{"compound": "ScSbNi2O6", "space_group": "R3, rhombohedral", "system": "-1.5% biaxial strain in the (11-20) plane", "method": "PBEsol+SOC", "remark": "not the ground state", "maximum site-projected spin moment [Bohr magnetons]": 1.543, "maximum absolute local orbital moment [Bohr magnetons]": 0.133, "observed": "unstrained ScSbNi2O6 (R3): ordered moment 1.72 μB (for Ni, 4 K, neutron powder diffraction)"}